Computed values

We ran r²SCAN on AuAg (I41/amd) and found that its volumetric mass density is 14.55 g/cm³, its atomisation energy per atom is 3.22 eV/atom and its total density of states (TDOS) at EF is 0.25 per eV per atom.
We ran r²SCAN+U on Y3UO6 (R-3) and found that its formation energy per atom is -3.66 eV/atom.
When Ti2BaO5 (Pmmn) is calculated with r²SCAN, the volume per atom is 15.1 Å³ per atom. Measurements on Ti2BaO5 (C2) find a volume of 12.70 Å³/atom (293 K, diffraction).
We ran PBEsol on VZrGe (I4/mmm) and found that its magnetic moment is 0.00 μB per atom.